TaVO5 (space group I4mm) / GGA-PBE / atomic volume: 17.3 Å^3/atom [lab value: TaVO5 (Pnma): volume = 16.19 Å³/atom (diffraction)]
K2AgSbCl6 (space group Fm-3m) / PET-OMat-S (machine-learned potential) / atomic volume: 30.6 Å^3/atom
NbVO5 (space group Cm), at 16 GPa / GGA-PBE / atomic volume: 12.2 Å^3/atom
STO (SrTiO3) (space group Imma) / RPBE / atomic volume: 12.5 Å^3/atom [lab value: SrTiO3 (Pm-3m): volume = 11.91 Å³/atom (diffraction)]
In3GaP4 (space group P-43m), -3.6% uniaxial strain along [110] / PET-OMat-S (machine-learned potential) / atomic volume: 24.5 Å^3/atom
WMoTe4 (space group P21/m), +4.5% uniaxial strain along [100] / PBE+D3(BJ) / atomic volume: 24.9 Å^3/atom
Co3Fe (space group C2/m) / GGA-PBEsol / atomic volume: 10.6 Å^3/atom
Si2GeO6 (space group C222), +2.4% uniaxial strain along [100] / GGA-PBEsol / atomic volume: 14.8 Å^3/atom
wurtzite gallium nitride (space group P6_3mc), +2.4% uniaxial strain along [1-100] / GGA-PBE / atomic volume: 12.3 Å^3/atom [lab value: unstrained GaN (P63mc): volume = 11.52 Å³/atom (diffraction)]
FeO (space group Fm-3m), started as R-3m / GGA-PBEsol / atomic volume: 9.6 Å^3/atom [lab value: volume = 10.12 Å³/atom (298 K, diffraction)]
PtPd2NiGe4 (space group Pm) / PET-OMat-S (machine-learned potential) / atomic volume: 16.0 Å^3/atom
ScAlS2Se (space group P2/m) / GGA-PBEsol / atomic volume: 21.4 Å^3/atom